DFT results

C40 NbSi2 (P6222) by MS2 => magnetic moment 0.00 μB per atom
Cl₄Te (C2/c) by rVV10 => lattice constant a 16.747 Å, lattice constant b 10.440 Å, lattice constant c 14.948 Å, cell angle β 116.79 degrees
Ga₃Sc₅ (P6₃/mcm) by r2SCAN+rVV10 => cohesive energy 4.36 eV per atom
P-phase NaNbO₃ (Pbcm) by BEEF-vdW => volume 12.4 Å³ per atom; vs observed: volume 11.92 Å³/atom (diffraction)
C15 CePt₂ by BEEF-vdW => spin moment of Ce 1.03 μB
α-F₂HK by HSE06 => calculated band gap 9.19 eV
As₂K₃S₈Sm (C2/c) by PBE => volume 29.6 Å³ per atom; vs observed: volume 27.49 Å³/atom (220 K, diffraction)
CaBi2 (Cmcm) by PBEsol => formation energy -0.60 eV per atom
TmNi2B2C (I4/mmm) by HSE06+D3 (remark: 4f moments left out) => magnetic moment 0.00 μB per atom
full-Heusler Ru₂SiTi by r2SCANh => lattice constant a 5.941 Å; vs observed: a = 5.96 Å (L2_1, powder, XRD Rietveld refinement)
CaAlSiN3 (Cc), on the r2SCAN structure by QSGW => calculated least direct gap 6.56 eV; vs observed: CaAlSiN3 (Cmc21): optical gap 5.3 eV (powder, absorption edge, approximate, diffuse reflection)
B₂Bi₂O₇Zn (Pba2) by revTPSS => elastic constant C33 168 GPa, elastic constant C44 54.3 GPa, elastic constant C66 43.7 GPa
LaOs₂ (P6₃/mmc) by PBEsol => spin moment of Os 0.00 μB
Heusler Ni₂SnV (Fm3̄m) by optB88-vdW => lattice constant a 6.045 Å; vs observed: a = 6.04 Å (L2_1)
Zn2P2S6 (C2/m) by optB86b-vdW => formation energy -0.45 eV per atom
L12 NbRh₃ by HSE06 => formation energy -0.71 eV per atom